Q: What does SevenNet-l3i5 (machine-learned potential) give for ordered GeS0.2Se0.2Te0.6 (Cm, #8)?
A: The V/N is 26.1 Å^3/atom.

Task: estimate the DFT (r2SCAN) result for perovskite-type rubidium niobate (Amm2, #38).
Answer: theoretical largest energy gap near the Fermi level 2.763 eV and theoretical occupied-unoccupied gap 2.763 eV

Task: estimate the DFT (PBE) result for Ga$_{2}$Sc$_{2}$P$_{3}$N (I4/mmm, #139).
Answer: V/N 16.6 Å^3/atom

Task: estimate the HSE06@PBE result for a sheet of PbSnO$_{2}$ (P4mm, #99) (3-layer slab) (remark: doubtful).
Answer: VBM depth below vacuum 2.62 eV

Task: estimate the DFT (PBEsol) result for substitutional Nb on the Zr site (Nb$_\text{Zr}$) (site 1 of 2) in HfZr$_{3}$O$_{8}$ (I-42m, #121) (substituted fraction x = 1/6).
Answer: M$_{tot}$ per cell 0.999 μ_B and highest spin moment of any atom 0.731 μ_B

Task: estimate the DFT (PBE) result for a face-centered cubic cobalt(001) slab (7.0 Å thick).
Answer: density of states within about 0.2 eV of the Fermi energy 1.248 states/eV per atom, spin polarisation near the Fermi level -76.35 % and highest spin moment of any atom 1.865 μ_B

Task: estimate the DFT (PBEsol) result for Hg$_{2}$GeSe$_{4}$ (C2, #5).
Answer: theoretical electronic band gap 0.31 eV
In the lab, Hg2GeSe4 (I-4) shows a band gap of 1.17 eV (powder, UV-vis diffuse reflectance).

Task: estimate the DFT (PBEsol) result for Ca substituting for Lu in LuYO3 (P3m1) (1 in 6).
Answer: unit-cell parameter a 3.602 Å, length of lattice vector c 5.725 Å, average nearest-neighbor distance at the 4-coordinate dopant site 2.264 Å and relative change in mean atomic volume 1.210 %

Task: estimate the Tersoff (force field) result for a neutral Ge vacancy (site 2 of 2) in 4H-Ge (P63/mmc) (32-atom cell, from the pure elements).
Answer: energy of formation 3.62 eV

Task: estimate the DFT (r2SCAN) result for the (10-10) surface of delafossite CuInO2 (R-3m) (6.8 Å film) (remark: doubtful: it includes the strain energy of another functional's geometry).
Answer: surface energy γ 1.52 J m⁻²

Task: estimate the DFT (r2SCAN) result for a neutral Pt vacancy (V$_\text{Pt}$) in platinum (Pt) (27-atom supercell, referenced to the pure elements).
Answer: energy of formation 0.62 eV
When Pt (fcc, Fm-3m) is measured, the vacancy formation energy is 1.5 eV.

Q: What does DFT (r2SCAN) give for lithium sodium carbonate (NaLiCO$_{3}$) (C2/m, #12) (remark: doubtful: it includes the strain energy of another functional's geometry)?
A: The formation energy referenced to the C2/m phases of Na$_{2}$CO$_{3}$ and Li$_{2}$CO$_{3}$ is 57.66 meV/atom.

Q: What does DFT (PBEsol) give for substitutional Hf on the Zr site (Hf$_\text{Zr}$) in ZrCuSiAs (P4/nmm, #129) (doped with 12.5% hafnium)?
A: The unit-cell parameter a is 3.636 Å, the length of lattice vector c is 9.510 Å, the average nearest-neighbor distance at the 8-coordinate dopant site is 2.756 Å and the relative change in mean atomic volume is -0.210 %.

Q: What does DFT (LDA) give for GaInAsSb (P3m1)?
A: The theoretical electronic band gap is 0.00 eV.

Q: What does DFT (PBE) give for rutile chromium dioxide?
A: The net magnetization is 0.67 μB per atom.
As measured, CrO2 (P42/mnm) has a saturation moment per atom of 0.67 μB (approximate).

Q: What does DFT (PBEsol) give for InGaScAlO$_{6}$ (Cm, #8)?
A: The total (electronic + ionic) dielectric constant is 11.3.